{"formula": "Pb2BaF6", "sg": "Immm, orthorhombic", "xc": "GGA-PBEsol", "lowest optical phonon at the zone centre (negative if imaginary) [cm⁻¹]": 45.21, "mean electronic relative permittivity": 3.048, "long-wavelength refractive index (mean over directions)": 1.746}
{"formula": "Ag3RuY4", "sg": "P4/mmm, tetragonal", "xc": "rev-vdW-DF2", "volume [Å³/atom]": 22.3}
{"formula": "Pt8Ga", "sg": "I4/mmm", "xc": "GFN1-xTB (tight binding)", "remark": "without LO-TO splitting", "top optical phonon [cm-1]": 139}
{"formula": "ZrBaN2", "sg": "P4/nmm, tetragonal", "xc": "HSE06 hybrid DFT", "computed band gap [eV]": 2.09, "measured": "band gap 1.97 eV (polycrystal, optical absorption edge)"}
{"formula": "Zr5HfC3N3", "sg": "P3m1, trigonal", "xc": "r²SCAN+SOC", "volume [Å³/atom]": 12.5}
{"formula": "Zr2Se", "sg": "P63/mmc, hexagonal", "xc": "GFN1-xTB (tight binding)", "remark": "doubtful: it relaxed to a cell whose proportions differ from the given one's by over 8%", "density of states within about 0.2 eV of the Fermi level [states/eV per atom]": 4.017}
{"formula": "half-Heusler PdZrGe", "xc": "PET-OMAD-S (machine-learned potential)", "energy of formation [eV/atom]": -0.82}
{"formula": "AlGa2Ni3", "sg": "P4/mmm, tetragonal", "xc": "GGA-PBEsol", "phonon-limited resistivity at 300 K [μΩ cm]": 9.3}
{"formula": "Al2In3P2Sb3", "sg": "R3m, rhombohedral", "case": "+3% biaxial strain in the (0001) plane", "xc": "SevenNet-0 (machine-learned potential)", "lowest optical phonon at the zone centre (negative if imaginary) [cm⁻¹]": 28.98}
{"formula": "Zn4SSeTe2", "sg": "P3m1, trigonal", "xc": "DFT-LDA", "mean electron mass [m_e]": 0.11}
{"formula": "MnNbTa", "sg": "Imma, orthorhombic", "xc": "MACE-MPA-0 (machine-learned potential)", "energy of formation [eV/atom]": -0.03}
{"formula": "AlCuRhSc", "sg": "F-43m, cubic", "xc": "HSE06 hybrid DFT", "bulk modulus [GPa]": 138}
{"formula": "Ti3Ge", "sg": "Pm-3n, cubic", "xc": "DFT-LDA", "lowest optical phonon at the zone centre (negative if imaginary) [cm⁻¹]": 136.6}
{"formula": "In3Ga5P2As6", "sg": "R3m", "case": "-0.8% biaxial strain in the (0001) plane", "xc": "HSE06 hybrid DFT", "volume [Å³/atom]": 24.0}
{"formula": "PbSb2O6-type MnSb2O6", "xc": "PET-OMat-S (machine-learned potential)", "volume [Å³/atom]": 12.7, "measured": "volume 12.16 Å³/atom (298 K, diffraction)"}
{"formula": "CdSrO2", "sg": "R-3m, rhombohedral", "xc": "GGA-PBEsol", "bulk modulus [GPa]": 115}
{"formula": "InAl3Ag4Mg2Sr2", "sg": "Cm, monoclinic", "xc": "r2SCAN meta-GGA", "density [g/cm³]": 5.102, "mean distance to the nearest neighbour [Å]": 2.821, "lattice constant a [Å]": 17.14, "lattice constant b [Å]": 4.594, "lattice constant c [Å]": 7.937, "β of the conventional cell [°]": 117.6}
{"formula": "AlGaSc3N5", "sg": "R3m, rhombohedral", "case": "+1.5% uniaxial strain along [0001]", "xc": "r2SCAN meta-GGA", "energy relative to the unstrained cell [meV/atom]": 2.530, "uniaxial stress, positive in tension [GPa]": 4.178}
{"formula": "Pt2CoNi", "sg": "C2/m", "xc": "r2SCAN meta-GGA", "density of states within about 0.2 eV of the Fermi level [states/eV per atom]": 0.640, "mean Fermi velocity [10⁵ m/s]": 4.115, "spin polarisation near the Fermi level [%]": -48.17, "largest spin moment on one atom [μB]": 2.105}
{"formula": "Hg3PI3", "sg": "Pm, monoclinic", "xc": "GGA-PBEsol", "hole mass (harmonic mean over directions) [m_e]": 0.221, "shear modulus (Hill average) [GPa]": 6.26, "Young's modulus (Hill average) [GPa]": 16.75, "Poisson's ratio (Hill average)": 0.339, "longitudinal speed of sound in a polycrystal [km/s]": 1.933}
{"formula": "SrRh2As2", "sg": "I4/mmm", "xc": "OFR2", "density of states within about 0.2 eV of the Fermi level [states/eV per atom]": 0.623}
{"formula": "SnZrS2Se2", "sg": "Pm, monoclinic", "case": "at 6 GPa", "xc": "PBEsol+SOC", "density of states within about 0.2 eV of the Fermi level [states/eV per atom]": 0.177}
{"formula": "Cd2Hg2SnS5", "sg": "Imm2, orthorhombic", "xc": "r2SCAN meta-GGA", "energy of formation [eV/atom]": -0.43}
{"formula": "BiLuRa2O6", "sg": "Fm-3m, cubic", "xc": "r2SCAN meta-GGA", "lowest optical phonon at the zone centre (negative if imaginary) [cm⁻¹]": 83.35, "mean electronic relative permittivity": 4.698, "long-wavelength refractive index (mean over directions)": 2.167, "birefringence (extraordinary less ordinary index)": 0.000}